First-principles data

Task: estimate the DFT (r2SCAN) result for HfV(PO4)3 [R3c] (remark: without LO-TO splitting).
Answer: maximum zone-center phonon frequency (no LO-TO splitting) 1295 cm⁻¹

Task: estimate the DFT (r2SCAN) result for monoclinic KNaSi₂O₅ [P2₁/c] (remark: without LO-TO splitting).
Answer: maximum zone-center phonon frequency (no LO-TO splitting) 1154 cm⁻¹

Q: What does r2SCAN+U give for trigonal Sr₃MnSn₂O₉ [P3̄m1] (remark: has imaginary modes; without LO-TO splitting)?
A: The maximum zone-center phonon frequency (no LO-TO splitting) is 841 cm⁻¹.

Q: What does DFT (r2SCAN) give for hexagonal Tb₃CuSiS₇ [P6₃] (remark: without LO-TO splitting)?
A: The maximum zone-center phonon frequency (no LO-TO splitting) is 561 cm⁻¹.

Q: What does r2SCAN+rVV10 give for tetragonal Cu₂BeSiTe₄ [I4̄2m] (remark: without LO-TO splitting)?
A: The maximum zone-center phonon frequency (no LO-TO splitting) is 468 cm⁻¹.

Q: What does DFT (r2SCAN) give for monoclinic LiAg₃Ir₂O₆ [C2/m] (remark: without LO-TO splitting)?
A: The maximum zone-center phonon frequency (no LO-TO splitting) is 618 cm⁻¹.
In experiments on it, the highest zone-centre phonon is 701.3 cm⁻¹ (powder, Raman).

Q: What does r2SCAN+rVV10 give for monoclinic MgSiS₃ [P2₁/m] (remark: without LO-TO splitting)?
A: The maximum zone-center phonon frequency (no LO-TO splitting) is 610 cm⁻¹.

Task: estimate the r2SCAN+rVV10 result for tetragonal InAsS₄ [I4̄] (remark: without LO-TO splitting).
Answer: maximum zone-center phonon frequency (no LO-TO splitting) 411 cm⁻¹

Q: What does r2SCAN+rVV10 give for rhombohedral Mo₂Sb₂O₁₁ [R3̄m] (remark: has imaginary modes; without LO-TO splitting)?
A: The maximum zone-center phonon frequency (no LO-TO splitting) is 1030 cm⁻¹.

Q: What does r2SCAN+U give for triclinic Zn₂Fe(PO₄)₂ [P1̄] (remark: without LO-TO splitting)?
A: The maximum zone-center phonon frequency (no LO-TO splitting) is 1211 cm⁻¹.

Q: What does DFT (r2SCAN) give for CaB5O7F3 [Cmc21] (remark: without LO-TO splitting)?
A: The maximum zone-center phonon frequency (no LO-TO splitting) is 1467 cm⁻¹.

Task: estimate the DFT (r2SCAN) result for tetragonal LaYCu₂O₂Se₂ [P4mm] (remark: without LO-TO splitting).
Answer: maximum zone-center phonon frequency (no LO-TO splitting) 480 cm⁻¹

Q: What does DFT (r2SCAN) give for triclinic Li₆Zr₆HCl₁₈ [P1] (remark: without LO-TO splitting)?
A: The maximum zone-center phonon frequency (no LO-TO splitting) is 814 cm⁻¹.

Task: estimate the DFT (r2SCAN) result for ZnGa2Se2S2 [P1] (remark: without LO-TO splitting).
Answer: maximum zone-center phonon frequency (no LO-TO splitting) 347 cm⁻¹

Q: What does r2SCAN+rVV10 give for tetragonal Ba₂ZrS₄ [I4/mmm] (remark: without LO-TO splitting)?
A: The maximum zone-center phonon frequency (no LO-TO splitting) is 367 cm⁻¹.

Q: What does DFT (r2SCAN) give for rhombohedral Au₃AsS₃ [R3c] (remark: without LO-TO splitting)?
A: The maximum zone-center phonon frequency (no LO-TO splitting) is 372 cm⁻¹.